DFT results

Crystal & Symmetry & Case & Method & Remark & Result & experimental value \\
\hline
ZrTi2GeO8 & P2 & - & HSE06 & - & computed smallest direct gap 4.269 eV & - \\
PtTiSe2Te2 & - & 2D sheet, uniaxial strain εxx = +4%, x ∥ shortest lattice vector & PBEsol & doubtful & work function 4.40 eV & - \\
trigonal CoRh & No. 164 & uniaxial strain ∥ [11-20]: +1% & SevenNet-0 (machine-learned potential) & - & volume 12.8 Å³/atom & - \\
trigonal Al3P2As & No. 156 & uniaxial ε_[0001] = +1%, ε⊥ = 0 & PBEsol & - & mean distance to the nearest neighbour 2.394 Å; shortest distance from P to its first shell of neighbours 2.383 Å; longest distance from P to its first shell of neighbours 2.393 Å & - \\
HfS2 (hafnium(IV) sulfide) & - & 2D sheet & HSEsol & - & electron affinity 4.99 eV & - \\
tetragonal Ni3Pt3Fe2 & No. 99 & under biaxial strain of +2% in the (001) plane & PBE & - & density of states within about 0.2 eV of the Fermi level 0.865 states/eV per atom; spin polarisation near the Fermi level -51.23 %; largest spin moment on one atom 3.086 μB & - \\
monoclinic SnGeSiN4 & No. 6 & - & HSE06@PBE & - & computed band gap 3.10 eV & - \\
tetragonal BiMn2SrO6 & No. 107 & spins antiparallel between neighbouring (101) planes & r2SCAN & - & net magnetic moment 0.10 μB/atom & - \\
tetragonal MgBa2Cl4I2 & No. 139 & - & PBE & doubtful & mean electron effective mass 0.44 m_e & - \\
rhombohedral Hg2AsF & No. 160 & - & LDA & - & volume 19.5 Å³/atom & - \\
orthorhombic AlGaIn2SbAs3 & No. 25 & uniaxial ε_[010] = +2%, ε⊥ = 0 & HSE06 & - & computed band gap 0.82 eV & - \\
cubic FeNaCs2F6 & No. 225 & under biaxial strain of -1.5% in the (001) plane & SevenNet-0 (machine-learned potential) & - & volume 17.2 Å³/atom & unstrained FeNaCs2F6 (Fm-3m): volume 16.68 Å³/atom (diffraction) \\
tetragonal PtCoW6 & No. 123 & - & PBEsol & - & density of states within about 0.2 eV of the Fermi level 0.926 states/eV per atom; spin polarisation near the Fermi level -1.40 %; largest spin moment on one atom 0.105 μB & - \\
hexagonal Ni2Ge (dinickel germanide) & No. 194 & under 4.5 GPa pressure & MACE-MPA-0 (machine-learned potential) & - & volume 11.6 Å³/atom & - \\
orthorhombic Al2Ga2InSb5 & No. 44 & - & MACE-MPA-0 (machine-learned potential) & - & formation energy -0.15 eV/atom & - \\
trigonal Ge2SbAuTe5 & No. 156 & under biaxial strain of +2% in the (0001) plane & PBEsol & - & density of states within about 0.2 eV of the Fermi level 0.608 states/eV per atom & - \\
rhombohedral Ge7Si3 & No. 160 & - & PBEsol & doubtful: the gap is so narrow that the bands may be inverted & hole mass (harmonic mean over directions) 0.064 m_e & - \\
triclinic AlNbO4 (aluminum orthoniobate) & No. 2 & - & r2SCAN+D3(BJ)-ATM & - & formation energy -2.99 eV/atom & - \\
SiGe7 & Pmm2 & +0.75% shear strain between [100] and [010] & Tersoff (force field) & - & energy relative to the unstrained cell 0.180 meV/atom; shear stress 0.343 GPa & - \\
hexagonal GaKGeO4 & No. 173 & constrained to the KGaSiO4 lattice & PBEsol & - & mean distance to the nearest neighbour 1.899 Å; mean distance from the Ge site to its 4 nearest neighbours 1.742 Å & - \\
trigonal GeBiSb3Te7 & No. 156 & under biaxial strain of -1.5% in the (0001) plane & PBE0@PBE & doubtful: the step to a band edge, which was taken from another method's bands, may not hold here & computed smallest direct gap 1.218 eV & - \\
tetragonal Sn7Li5 & No. 107 & - & PBE & - & volume 22.8 Å³/atom & - \\
monoclinic Fe2Li4Cs2O5 & No. 14 & - & PBE+U & - & formation energy -1.69 eV/atom & - \\
ZrN & P63/mmc & - & AM05 & - & density of states within about 0.2 eV of the Fermi level 0.371 states/eV per atom; mean Fermi velocity 4.652 10⁵ m/s & - \\
SnO2 & P6222 & - & LDA & doubtful & hole mass (harmonic mean over directions) 5.970 m_e & - \\
orthorhombic InNaS2 & No. 33 & - & r2SCAN & - & static dielectric constant 7.0 & - \\
MgFeO2 & Pmmm & +1% biaxial strain in the (001) plane & PBE & doubtful & density of states within about 0.4 eV of the Fermi level 0.642 states/eV per atom & - \\
VOCl (vanadium oxymonochloride) & - & 2D sheet, isotropic in-plane strain of -1% & PBEsol & - & computed band gap 0.00 eV & - \\
cubic GaAlAu & No. 216 & - & r2SCAN & - & elastic constant C44 42.87 GPa; Poisson's ratio (Hill average) 0.371; longitudinal speed of sound in a polycrystal 4.113 km/s; transverse speed of sound in a polycrystal 1.859 km/s; elastic Debye temperature 237.0 K & - \\
orthorhombic YCrO3 (yttrium orthochromite) & No. 62 & under biaxial strain of +1.5% in the (001) plane & PET-OMat-S (machine-learned potential) & not the ground state & energy relative to the unstrained cell 4.776 meV/atom; mean in-plane stress, positive in tension 4.458 GPa & - \\
ZnSiO3 & Cm & +2% uniaxial strain along [001] & r2SCAN & - & computed band gap 1.67 eV & - \\
TiMn2 & P63/mmc & +1.2% biaxial strain in the (0001) plane & r2SCAN & doubtful & computed band gap 0.00 eV & - \\